Nb2SiP (P4mm)
functional: HSE06
mean density of states in a window of roughly ±0.2 eV centred on EF: 0.379 states/eV per atom
mean carrier speed at the Fermi energy: 5.294 10⁵ m/s

CaMgSF2 (P4mm)
functional: HSE06+BSE
binding energy of the first direct exciton: 0.475 eV
E_opt (first bright exciton): 4.291 eV
real part of the complex refractive index at 589 nm with excitonic effects: 1.981

InSi2 (R-3m)
functional: r²SCAN
mass per unit volume: 4.458 g/cc
mean NN distance: 2.597 Å
lattice parameter a: 3.733 Å
length of lattice vector c: 15.83 Å
⟨dNN⟩ (Si site, 7-fold coordination): 2.768 Å

B1 barium oxide
functional: LDA
arithmetic mean of the Voigt and Reuss shear moduli: 40.68 GPa
VRH Young's modulus: 105.5 GPa
C11: 156.0 GPa
C12: 51.37 GPa
C44: 34.37 GPa
highest Γ-point phonon frequency of the simulation cell: 168.0 1/cm
experimental value: shear modulus 35.4 GPa, C11 122 GPa (cubic, single crystal, 298 K), C12 48.1 GPa (single crystal, 293 K, ultrasonic), C44 34 GPa (single crystal, single-crystal ultrasonics)